First-principles data

formula & symmetry & case & method & computed band gap [eV] & measured \\
\hline
manganese aluminum & Pm-3m & under biaxial strain of +1% in the (110) plane & HSE06 & 0.00 & - \\
YCoGe & P63/mmc & - & LDA & 0.00 & YCoGe (Pnma): band gap 0 eV (a metal, no gap) \\
Rh4CoSi2 & R-3m & spins 120° spiral & HSE12s & 0.00 & - \\
AgScSiSe4 & I-4 & - & HSE06 & 2.44 & - \\
Sc4CoCu2Ga & R-3m & under biaxial strain of -2.4% in the (10-10) plane & HSE06 & 0.00 & - \\
MoGe2 & P6222 & -0.75% biaxial strain in the (0001) plane & HSE06 & 0.41 & unstrained MoGe2 (phase not stated): band gap 0 eV (metallic, no gap) \\
ordered NaPt2Se0.5S2.5 & Cm & - & r²SCANh & 1.74 & - \\
RbNaCuP & P21/m & - & PBE0 & 2.28 & - \\